SOGGA predicts that intermetallic TaNb2Au6Pb3 [No. 65] has a density of electronic states g(E) within roughly 0.4 eV on either side of the Fermi level of 0.573 states/eV per atom. rVV10 predicts that Sr2TeBr2 [No. 166] (+0.75% uniaxial strain along [0001]) has an elastic strain energy of 0.110 meV per atom and a uniaxial stress (+ tensile, − compressive) of 0.127 GPa. r2SCAN+SOC gives WCu2Ag [P4/mmm] a density of electronic states g(E) within roughly 0.2 eV on either side of the Fermi level of 0.507 states/eV per atom and a Fermi-surface average of v_F of 4.833 10⁵ m/s. DFT-PBEsol predicts that intermetallic LaCo2Ga [No. 166] has a magnetization M of 0.19 μB per atom. hybrid DFT (HSE06) gives KTlCu2BrCl3 [No. 1] a ΔE_f of -1.09 eV per atom. DFT-PBEsol gives Ti3Zn6SiGe2 [No. 12] a calculated band-gap energy of 0.00 eV. mBJ gives RbNa2TeH [No. 123] a m_e* of 0.52 m_e. optB88-vdW gives ReMoS3Te [No. 156] a lowest zone-centre optic mode frequency (negative when imaginary) of 25.54 cm-1. SCAN gives Hf2WN3 [Immm] (on the lattice of Hf2CrN3) a density of electronic states g(E) within roughly 0.2 eV on either side of the Fermi level of 0.302 states/eV per atom. HSE06+D3(BJ) gives LuGaTe3 [Cmc21] a m_e* of 0.26 m_e. DFT (r2SCAN) predicts that intermetallic LaRu [No. 194] has a ρλ along the c-axis of 7.824 10⁻¹⁶ Ω m². DFT (LDA) predicts that ordered AgGa0.5Al0.5S2 [No. 82] (remark: without LO-TO splitting) has an ω_max(Γ) of 435 cm-1. DFT-PBEsol predicts that hexagonal tungsten silicide [No. 180] (+0.8% uniaxial strain along [11-20]) has an elastic strain energy of 1.031 meV per atom and a uniaxial stress (+ tensile, − compressive) of 3.088 GPa. hybrid DFT (HSE06) predicts that ordered La3As1.5P0.5 [No. 8] has a cell volume per atom of 33.4 Å³/atom. HSE12s gives intermetallic Zr2VAl3 [No. 166] (+2.4% uniaxial strain along [0001]) a cell volume per atom of 18.3 Å³/atom. hybrid DFT (HSE06) predicts that MgLaPtGe2 (magnesium lanthanum platinum germanide) [No. 119] has a calculated band-gap energy of 0.00 eV. PBEsol+D3(BJ) gives ordered Mg0.2Zn0.8S0.6Se0.4 [No. 160] (+2.4% uniaxial strain along [1-100]) a cell volume per atom of 21.3 Å³/atom. hybrid DFT (HSE06) predicts that lithium metahafnate [No. 12] has a calculated band-gap energy of 6.36 eV. DFT (r2SCAN) gives Ba2Bi2O2Se3 [No. 12] a ΔE_f of -1.71 eV per atom. DFT-PBEsol gives IrSbAs [No. 14] a B_0 of 153 GPa. DFT (LDA) predicts that TiMo2Si2C5 [No. 156] has a cell volume per atom of 11.4 Å³/atom. DFT (LDA) predicts that CuBSSe [I212121] (remark: doubtful: it includes the strain energy of another functional's geometry) has a ΔE_f of -0.30 eV per atom. PET-OMat-S (machine-learned potential) predicts that manganese fluorotitanate [No. 2] has a maximum zone-centre vibrational frequency of the computational cell of 616.6 cm-1. DFT-PBEsol gives ordered Cs1.5Rb0.5CuP [No. 6] a calculated band-gap energy of 0.69 eV. r2SCAN+rVV10 gives intermetallic RuRh2Pt [No. 119] (+0.5% uniaxial strain along [001]) a cell volume per atom of 14.0 Å³/atom. DFT (r2SCAN) predicts that intermetallic Y2Ir2Ag [No. 71] has a ΔE_f of -0.70 eV per atom. N12 gives cadmium aluminum sulfide [No. 111] a cell volume per atom of 21.9 Å³/atom. Measurements on CdAl2S4 (I-4) find a volume of 22.82 Å³/atom (diffraction). DFT-PBEsol gives ordered SnS0.5Se0.5 [No. 141] a lowest zone-centre optic mode frequency (negative when imaginary) of -44.33 cm-1. DFT (r2SCAN) gives ordered W0.5Mo0.5Si0.5Ge1.5 [No. 8] (+0.5% uniaxial strain along [100]) a maximum first-shell Ge–neighbour separation r_max of 2.756 Å and a mean lateral strain ε_lat of -0.086 %. hybrid DFT (HSE06) gives Rb4Au4Se2TeS [Imm2] a calculated band-gap energy of 2.63 eV. DFT (LDA) predicts that ScAl2B2N5 [No. 44] has a cell volume per atom of 8.8 Å³/atom. DFT-PBEsol gives intermetallic LaSrMg4 [No. 216] a density of electronic states g(E) within roughly 0.2 eV on either side of the Fermi level of 0.755 states/eV per atom, a G_H of 19.74 GPa, a VRH-averaged elastic modulus E of 49.23 GPa, a c11 of 53.36 GPa, a c12 of 22.00 GPa and a c44 of 23.02 GPa.